Compound; Symmetry; Case; Theory; Remark; Result; lab value
CrI2 (chromium diiodide); #4; +3% biaxial strain in the (010) plane; r²SCAN+D3(BJ); -; volume 34.7 Å^3/atom; unstrained CrI2 (Cmc21): volume = 33.43 Å³/atom (diffraction)
Ga2Se2Te; R-3m; on the lattice of Sb2Se2Te; rev-vdW-DF2; -; density of states within about 0.2 eV of the Fermi energy 0.509 states/eV per atom; -
Mo2S3Te5W2; #6; -0.75% uniaxial strain along [100]; optB88-vdW; -; electron effective mass m* 0.74 m0; -
HfSnS2Se2; P3m1; -1.2% biaxial strain in the (0001) plane; PBE+D3(BJ); -; relative change in the (0001) interplanar spacing 0.677 %; -
AgAl4Cu11; #115; +0.5% biaxial strain in the (001) plane; EAM (force field); doubtful: it relaxed to a cell whose proportions differ from the given one's by over 8%; "E(ε) − E(0) 0.080 meV/atom; mean in-plane normal stress in the tension-positive convention 0.183 GPa"; -
BiHg2K2Sb; #187; at 3 GPa; WC; -; volume 30.0 Å^3/atom; -
Li2NbO6Ta; #146; +2.4% uniaxial strain along [11-20], other dimensions held; PET-OMat-S+D3(BJ) (machine-learned potential); -; "E(ε) − E(0) 3.923 meV/atom; uniaxial normal stress (compression negative) 4.845 GPa"; -
zinc-blende indium(III) phosphide; -; -2% uniaxial strain along [111]; PET-MAD-S 1.6+D3(BJ) (machine-learned potential); -; "E(ε) − E(0) 3.146 meV/atom; uniaxial normal stress (compression negative) -2.010 GPa"; -
ordered Mg0.5Cd0.5Se; #166; -; vdW-DF-cx; -; calculated band-gap energy 0.73 eV; -
BaGaLiP2; #119; -1% uniaxial strain along [001]; PBE+D3; -; volume 21.0 Å^3/atom; -
body-centered cubic niobium metal; -; at 6 GPa; GFN1-xTB (tight binding); -; volume 18.1 Å^3/atom; Nb (Im-3m) at ambient pressure: volume = 18.56 Å³/atom (diffraction)
Mg2ZnO3; P-3m1; -1.6% uniaxial strain along [0001]; DFT (r2SCAN); -; average lateral strain 0.335 %; -
Hf5N6Zr; #187; -; DFT (r2SCAN); -; volume 11.6 Å^3/atom; -
Ga2AlP3; P3m1; -; DFT (LDA); without LO-TO splitting; ω_max(Γ) 449 cm^-1; -
SiO2 (silicon dioxide); #70; -; DFT (r2SCAN); -; harmonic mean of the directional hole effective masses 2.392 m0; -
GeSb2STe3; Imm2; -; SevenNet-0 (machine-learned potential); -; volume 30.9 Å^3/atom; -
GeO2Sr; -; two-dimensional crystal; DFT-PBE; -; conduction band minimum below the vacuum level 1.01 eV; -
O6Pb2SnTi; #99; +1.2% biaxial strain in the (110) plane; DFT-PBEsol; -; "cell parameter a 4.000 Å; length of lattice vector c 8.272 Å; density 8.497 g/cm3; average nearest-neighbor distance 2.080 Å; distance from lead to the closest atom in its first coordination shell 2.533 Å; longest Pb bond length in the first coordination shell 3.080 Å"; -
Zn2NCl; P3m1; -; PBE+D3(BJ); -; minimum optical phonon frequency ω_min at the Γ point (imaginary modes negative) 69.86 cm^-1; -
Co6LiPb4; #166; -; DFT-PBE; -; largest atomic spin magnetic moment 1.350 μB; -
Cu3MgPdV3; #99; -1.2% biaxial strain in the (001) plane; DFT (LDA); doubtful: the average over energy may be far from the value at the Fermi level itself, and can even change the other way; density of states within about 0.2 eV of the Fermi energy 0.622 states/eV per atom; -
LuRbTe2; #140; -; SevenNet-0 (machine-learned potential); -; "elastic stiffness coefficient c44 4.15 GPa; ν_VRH 0.301; longitudinal wave velocity of the polycrystalline aggregate 1.945 km/s; S-wave velocity of the polycrystalline material 1.038 km/s; elastic Debye temperature θD 100.1 K"; -
Co2NiSe4; #227; -2% biaxial strain in the (001) plane; DFT-PBEsol; -; "density of states within about 0.4 eV of the Fermi energy 0.482 states/eV per atom; E(ε) − E(0) 8.515 meV/atom; mean in-plane normal stress in the tension-positive convention -4.241 GPa"; -
Mn3Sn2Ti3; #187; -; AM05; -; "density of states within about 0.2 eV of the Fermi energy 1.103 states/eV per atom; spin polarization near the Fermi level -8.44 %; largest atomic spin magnetic moment 1.744 μB"; -